Simulation summary

Within PET-OMat-S (machine-learned potential), yttrium dicarbide [C2/m, No. 12] is found to have an atomic volume of 13.3 Å^3/atom. Experimentally, YC2 (I4/mmm) has a volume of 13.95 Å³/atom (diffraction).